GLLB-SC predicts that GaIn3Se3S (P3m1) has a calculated band gap E_g of 1.1 eV.
MACE-MPA-0 (machine-learned potential) gives Cd2Zn3Se3Te2 (R3m) a formation energy per atom of -0.6 eV/atom.
HSE06@PBE predicts that a sheet of GeSb2Se4 has a calculated band gap E_g of 0.5 eV.
GGA-PBEsol gives In2GaSb2Bi (Imm2) (-4.5% uniaxial strain along [001], other dimensions held) an axial stress under uniaxial loading (tensile positive) of -2.815 GPa.
MACE-MPA-0 (machine-learned potential) gives Ga4Sb3P (P-43m) (on the lattice of In4Sb3P) a frequency of the lowest Γ-point optical mode (negative values denote imaginary frequencies) of 72.44 cm⁻¹.
GGA-PBE gives Lu4ScGaAl2O12 (R3) (+2.4% uniaxial strain along [1-100], other dimensions held) (remark: doubtful: it includes the strain energy of another functional's geometry) an energy relative to the unstrained structure of -4.807 meV per atom.
GLLB-SC gives GeSi3O8 (Cmmm) (+3% (001) biaxial strain, out-of-plane dimension fixed) a conduction-band effective mass of 0.43 m_0.
r2SCAN+rVV10 gives BaLa3Sb3S (P-6m2) (at 6 GPa) a calculated E_g (direct) of 1.209 eV.
Stillinger-Weber (force field) gives Zn3Hg5S4Se4 (Cm) (remark: without LO-TO splitting) a highest phonon wavenumber at q = 0 (without LO–TO splitting) of 418 cm⁻¹.
GGA-PBEsol predicts that Ba3LaAs2 (Immm) has an electronic DOS in a window of about ±0.2 eV centered on the Fermi energy of 0.845 states/eV per atom, an arithmetic mean of the Voigt and Reuss shear moduli of 17.48 GPa and a VRH-averaged elastic modulus E of 44.70 GPa.
HSE06@PBE predicts that InAlGa2Y2N6 (P1) (ε_[001] = -1.5%, uniaxial) has a calculated E_g (direct) of 3.687 eV.
optB88-vdW gives ZnBeO2 (P3m1) a volume per atom of 10 Å³ per atom.
optB88-vdW gives AlZr3HfYN2 (P3m1) (at 5 GPa) a density of states at the Fermi level of 0.580 states/eV per atom.
LDA gives VTi2WO8 (Cmm2) an electronic DOS in a window of about ±0.4 eV centered on the Fermi energy of 0.481 states/eV per atom, a DOS spin polarization near E_F of 32.85 % and a max. atomic spin moment m_s of 1.330 Bohr magnetons.
LDA predicts that CrSbCl (P3m1) (remark: not the ground state) has an electronic DOS in a window of about ±0.2 eV centered on the Fermi energy of 0.886 states/eV per atom, an average electron speed at the Fermi level of 2.259 10⁵ m/s, a DOS spin polarization near E_F of 65.43 % and a max. atomic spin moment m_s of 3.185 Bohr magnetons.
r²SCAN gives a 2D sheet of CdF2 (+0.8% uniaxial strain along the shortest lattice vector) an electron affinity χ of 4.6 eV.
GGA-PBEsol predicts that TiZrPb2O6 (Pmm2) (Pm starting geometry) has a ρ of 7.935 g cm⁻³, an average nearest-neighbor distance of 2.036 Å, an a-axis length of 4.011 Å, a b of 7.940 Å, a c of 4.268 Å and a minimum Pb–neighbor distance d_min of 2.475 Å.
PBE+D3 predicts that a 2D sheet of ZnHgCl4 (uniaxially strained in-plane by +3%, normal to a shortest lattice vector) has a calculated band gap E_g of 2.6 eV.
WC gives TaW2Mo3N6 (P3m1) (remark: doubtful: it includes the strain energy of another functional's geometry) a formation energy per atom of -0.4 eV/atom.
GGA-PBEsol predicts that NbTaLiCsO6 (R3m) has a volume per atom of 13 Å³ per atom.
r²SCAN gives SnC (P63mc) a volume per atom of 16 Å³ per atom.
HSE gives GaSb a calculated band gap E_g of 0.3 eV. Measurements on GaSb (F-43m) find a band gap of 0.68 eV (sphalerite, 298 K).
GGA-PBE gives NiO (F-43m) (remark: doubtful) a volume per atom of 11 Å³ per atom. In the lab, NiO (Fm-3m) shows a volume of 9.08 Å³/atom (diffraction).
MACE-MPA-0 (machine-learned potential) predicts that AlScO3 (R3m) has a frequency of the lowest Γ-point optical mode (negative values denote imaginary frequencies) of 192.2 cm⁻¹.
GGA-PBE predicts that TaHf2 (P-3m1) has an a-axis length of 3.104 Å, a c of 15.20 Å, a ρ of 14.09 g cm⁻³ and an average nearest-neighbor distance of 3.059 Å.
r²SCAN gives SnGeC12 (R3m) an electronic DOS in a window of about ±0.4 eV centered on the Fermi energy of 0.092 states/eV per atom.
EAM (force field) predicts that FeCo (P-6m2) has a volume per atom of 11 Å³ per atom. In the lab, FeCo (Pm-3m) shows a volume of 11.66 Å³/atom (diffraction).
GGA-PBEsol predicts that Cd3SeTe2 (Imm2) has a conduction-band effective mass of 0.05 m_0.
rigid-ion Morse (force field) gives MnGeO3 (R3c) (at 10 GPa) (remark: not the ground state; doubtful) a volume per atom of 10 Å³ per atom. As measured, MnGeO3 (Pbca) at ambient pressure has a volume of 12.20 Å³/atom (diffraction).
revPBE predicts that GeScInSe4 (I-4m2) ((001) in-plane biaxial strain of +1%) has a volume per atom of 27 Å³ per atom.
LAK gives Mo2W2Nb3 (Fmm2) an electronic DOS in a window of about ±0.2 eV centered on the Fermi energy of 0.648 states/eV per atom.
LDA gives ZrTaC2 (P4/mmm) a formation energy per atom of -0.8 eV/atom.